Simulation summary

CsPd2P2 (space group Pnma) (no spin) was studied in r2SCAN+rVV10, where its cell volume per atom equals 24.4 Å^3/atom.
orthorhombic sodium beryllium hydride (Na2BeH4) (space group Fddd) was studied in DFT-r2SCAN, where its cell volume per atom equals 11.1 Å^3/atom.
hexagonal Li2CdSn intermetallic (space group P6_3/mmc) was studied in DFT-r2SCAN, where its cell volume per atom equals 21.8 Å^3/atom.
cubic K2BeF4 (potassium fluoroberyllate) (space group Fd-3m) was studied in DFT-r2SCAN, where its cell volume per atom equals 14.5 Å^3/atom. Measurements on K2BeF4 (Pnma) find a volume of 14.41 Å³/atom (diffraction).